Crystal & Symmetry & Functional & Magnetic moment [μ_B/atom] & expt. \\
\hline
Ni$_{6}$Cu$_{5}$Zn & Immm & DFT-r2SCAN & 0.14 & - \\
C$_{16}$H$_{20}$Mo$_{6}$N$_{6}$O$_{22}$Zn & P$\bar{1}$ & r2SCAN+rVV10 & 0.00 & - \\
Ca$_{2}$CrPt$_{4}$Ge$_{3}$ & P$\bar{4}$m2 & DFT-r2SCAN & 0.00 & - \\
YCo$_{2}$SiP & I4mm & DFT-r2SCAN & 0.26 & - \\
Sr$_{8}$Mn$_{3}$N$_{9}$ & P2$_{1}$/c & DFT-r2SCAN & 0.00 & - \\
olivine-type LiCoPO$_{4}$ & - & r2SCAN+U & 0.00 & saturation moment per atom 0.5143 μB (olivine, orthorhombic, along b, pulsed-field magnetization) \\
layered Li$_{2}$MnO$_{3}$ & - & r2SCAN+U & 0.00 & - \\
Sr$_{2}$CrO$_{4}$ & Pnma & r2SCAN+U & 0.29 & - \\
CoInNbS$_{3}$ & P2$_{1}$/m & DFT-r2SCAN & 0.00 & - \\
TiAgAu$_{4}$ & Pmmm & DFT-r2SCAN & 0.15 & - \\
RbNiUS$_{4}$ & P2$_{1}$/m & DFT-r2SCAN & 0.00 & - \\
Y$_{5}$Fe$_{2}$Au & I4/mcm & DFT-r2SCAN & 0.26 & - \\